Formula & Space group & System & Method & Remark & Mean atomic volume [Å3/atom] & experiment \\
\hline
Sr2ZrTiO6 & Amm2 & at 4 GPa & rigid-ion Morse (force field) & doubtful & 13 & - \\
L12 PdPt$_3$ & - & - & PBEsol & - & 15 & - \\
Cd$_2$PbS$_3$ & Cmmm, no. 65 & - & PBEsol & - & 24 & - \\
rock-salt tantalum(IV) carbide & - & - & PET-OMAD-S (machine-learned potential) & - & 11 & volume = 11.04 Å³/atom (diffraction) \\
GeMo & P2$_1$3, no. 198 & +1% (001) biaxial strain & MACE-MPA-0 (machine-learned potential) & - & 16 & - \\
PbS$_2$Sn & R-3m, no. 166 & - & SevenNet-0 (machine-learned potential) & - & 26 & - \\
vanadium(II) oxide & Cmcm, no. 63 & - & r2SCAN & - & 9 & VO (Fm-3m): volume = 8.57 Å³/atom (diffraction) \\
AlInN$_5$Sc$_3$ & Cm, no. 8 & +3.6% (100) biaxial strain & PBE & - & 12 & - \\
CdInGaSe4 & I-4 & -1.5% biaxial strain in the (110) plane & r2SCAN & - & 27 & - \\
BiOF & R-3m & -2.4% biaxial strain in the (0001) plane & SevenNet-l3i5 (machine-learned potential) & - & 16 & unstrained BiOF (P4/nmm): volume = 14.66 Å³/atom (diffraction) \\
NbO$_4$V & Pc, no. 7 & - & PBEsol & - & 11 & - \\
As$_7$Hf$_5$Ni$_9$ & Amm2, no. 38 & - & PBE & - & 15 & - \\
Be$_2$Ru & P6$_3$/mmc, no. 194 & - & PET-OMat-S (machine-learned potential) & - & 10 & - \\
Al$_2$CoIr & I4/mmm, no. 139 & - & MS2 & - & 12 & - \\
corundum-type Mg$_4$O$_9$Ta$_2$ & - & +2.4% (11-20) biaxial strain & MACE-MPA-0 (machine-learned potential) & - & 12 & unstrained Mg4O9Ta2 (P-3c1): volume = 10.82 Å³/atom (diffraction) \\
bismuth scandium oxide & P3m1, no. 156 & - & MACE-MPA-0 (machine-learned potential) & - & 14 & BiScO3 (C2): volume = 13.73 Å³/atom (diffraction) \\
GeSn$_3$ & P-4m2, no. 115 & -0.8% (001) biaxial strain & GFN1-xTB (tight binding) & - & 31 & - \\
CdMgTe$_2$ & P3m1, no. 156 & - & RPBE & - & 37 & - \\
NbRu$_4$Ta$_3$ & Pmmm, no. 47 & at a pressure of 1.5 GPa & r2SCAN & - & 16 & - \\
LiNaNbS$_6$Ta & R3, no. 146 & - & PBEsol & - & 20 & - \\
MoNbSi$_4$TiV & Pmm2, no. 25 & - & PBEsol & - & 14 & - \\
RhNi3Al4 & P4/mmm & - & PBEsol & - & 12 & - \\
HfO$_8$Si$_3$ & R3m, no. 160 & - & PBEsol+U & - & 20 & - \\
orthorhombic barium metatitanate & - & +3.6% (001) biaxial strain & rigid-ion Morse (force field) & doubtful & 14 & unstrained BaTiO3 (Amm2): volume = 12.85 Å³/atom (diffraction) \\